Within PBEsol, orthorhombic CsTlCu2F4 (I222) is found to have a hole mass (harmonic mean over directions) of 2.120 m_e.
Within r2SCAN+SOC, B2 CoGa (Pm-3m) (at 10 GPa) is found to have a volume of 11.0 Å³ per atom. As measured, CoGa (Pm-3m) at ambient pressure has a volume of 11.92 Å³/atom (diffraction).